Computed values

We ran DFT-HSE06 on NaLaHf2O6 (Fm-3m, cubic) and found that its theoretical band gap is 4.65 eV.

When Rb2AgBiCl6 (rubidium silver bismuth chloride) (P4/mmm, tetragonal) (at 8 GPa) is calculated with PET-MAD-S 1.6 (machine-learned potential), the volume is 26.3 Å³ per atom.

When AlGe2TaO6 (Fm-3m, cubic) is calculated with SevenNet-l3i5 (machine-learned potential), the lowest optical phonon at the zone centre (negative if imaginary) is -262.1 cm⁻¹.

When MnFeNi2 (I-4m2, tetragonal) (+2.4% biaxial strain in the (001) plane) is calculated with DFT (LDA) (remark: not the ground state), the density of states within about 0.2 eV of the Fermi level is 0.862 states/eV per atom, the mean Fermi velocity is 2.427 10⁵ m/s, the spin polarisation near the Fermi level is -22.27 %, the largest spin moment on one atom is 3.244 μB and the mean in-plane stress, positive in tension is 4.325 GPa.

When YHo3N4 (Pm-3m, cubic) is calculated with HSE06+D3(BJ), the magnetic moment is 1.50 μB per atom.

In experiments on BaYMn2O5 (P4/nmm), the saturation moment per atom is 0.1056 μB (powder, magnetization). When BaYMn2O5 (P4/mmm) is calculated with RPBE (remark: not the ground state), the magnetic moment is 0.88 μB per atom.

When W3ReS8 (P-6m2, hexagonal) (at 4.5 GPa) is calculated with GFN1-xTB (tight binding) (remark: doubtful: it relaxed to a cell whose proportions differ from the given one's by over 8%), the density of states within about 0.4 eV of the Fermi level is 0.219 states/eV per atom.

We ran DFT-PBEsol on VReS2Se2 (P-6m2, hexagonal) and found that its magnetic moment is 0.14 μB per atom.

When Cu2AlGaO4 (P312) is calculated with SevenNet-l3i5 (machine-learned potential), the bulk modulus is 159 GPa.

Measurements on InF3 (R-3c) find a formation enthalpy of -1189.9 kJ/mol (298 K). We ran DFT-PBEsol on InF3 (R-3c) (started as R32) and found that its formation energy is -2.50 eV per atom.

When Li2NiW2O8 (P-1) is measured, the ordered moment is 1.8 μB (for Ni, at 1.5 K, by neutron diffraction, on a powder). We ran DFT-PBE on Li2NiW2O8 (P-1, triclinic) (+2% biaxial strain in the (010) plane) and found that its largest spin moment on one atom is 1.578 μB, its energy relative to the unstrained cell is 5.098 meV/atom and its mean in-plane stress, positive in tension is 4.107 GPa.

We ran DFT-PBEsol on ZrTiN2 (P4/mmm, tetragonal) (+2.25% biaxial strain in the (100) plane) and found that its volume is 11.0 Å³ per atom.

When a sheet of PdBr2 is calculated with SevenNet-0 (machine-learned potential) (remark: without LO-TO splitting), the highest zone-center phonon is 127 cm⁻¹.

When ilmenite-type manganese metastannate is calculated with DFT-PBEsol, the largest spin moment on one atom is 4.324 μB.

We ran rSCAN on TaNbO5 (Cmcm) (at 2 GPa) and found that its volume is 18.5 Å³ per atom.

When CsBrF6 (cesium hexafluorobromate) (R-3, rhombohedral) (-2.25% uniaxial strain along [0001]) is calculated with DFT-PBEsol, the static dielectric constant is 6.5.

Experimentally, ScN (rock-salt, Fm-3m) has a smallest direct gap of 2.1 eV. We ran PBE0 on zinc blende scandium nitride and found that its theoretical smallest direct gap is 4.355 eV.

We ran optB86b-vdW on La2Au4AgSn (R-3m, rhombohedral) (remark: doubtful: it includes the strain energy of another functional's geometry) and found that its formation energy is -0.67 eV per atom.

Measurements on CrSb (P63/mmc) find a band gap of 0 eV (a metal, no gap). We ran MS2 on CrSb (chromium antimonide) (Cmcm, orthorhombic) and found that its theoretical band gap is 0.00 eV.

We ran DFT-PBEsol on LiCo2O4 (Imma, orthorhombic) (remark: not the ground state) and found that its formation energy is -1.21 eV per atom.

When Cd2SeTe (P-4m2, tetragonal) is calculated with DFT-HSE06, the theoretical band gap is 1.23 eV.

Experimentally, SiO2 (phase not stated) has a band gap of 9.0 eV (300 K). When β-tridymite silica is calculated with PBE0@PBE, the theoretical band gap is 7.98 eV.

We ran PET-OMat-S (machine-learned potential) on PdCu4Al4Sn (Cm, monoclinic) and found that its formation energy is -0.27 eV per atom.

In experiments on SrTe (Fm-3m), the smallest direct gap is 3.6 eV (optical spectroscopy). We ran DFT-HSE06 on NaCl-type strontium telluride and found that its theoretical band gap is 2.40 eV.

When SiGe (C2/c, monoclinic) (at 0.5 GPa) is calculated with MS2, the hole mass (harmonic mean over directions) is 0.193 m_e.

We ran PET-MAD-S 1.6+D3(BJ) (machine-learned potential) on K2NaAlAs2 (Ibam, orthorhombic) (remark: without LO-TO splitting) and found that its highest zone-center phonon is 348 cm⁻¹.

When CrTiMoN3 (P3m1) is calculated with MACE-MPA-0 (machine-learned potential), the formation energy is -0.82 eV per atom.

As measured, OsAs2 (Pnnm) has an optical gap of 0.9 eV (298 K, approximate, diffuse reflectance). When omeiite (OsAs2) (Pnnm, orthorhombic) is calculated with GW (G0W0 from PBEsol), the theoretical band gap is 1.00 eV.

We ran PBE0 on AlB2N2P (P-6m2) (at 1 GPa) and found that its theoretical smallest direct gap is 0.906 eV.

We ran DFT-PBE on In2BSb3 (I-4m2, tetragonal) and found that its density of states within about 0.2 eV of the Fermi level is 0.135 states/eV per atom.

When ScTlS2 (P63/mmc, hexagonal) (+5.4% shear strain between [0001] and [1-100]) is calculated with SevenNet-0 (machine-learned potential), the energy relative to the unstrained cell is 2.555 meV/atom and the shear stress is 0.629 GPa.

We ran DFT-PBEsol on BaPtSi3 (I4mm) (-0.5% uniaxial strain along [001]) and found that its density of states within about 0.2 eV of the Fermi level is 0.336 states/eV per atom, its energy relative to the unstrained cell is 0.276 meV/atom and its uniaxial stress, positive in tension is -0.702 GPa.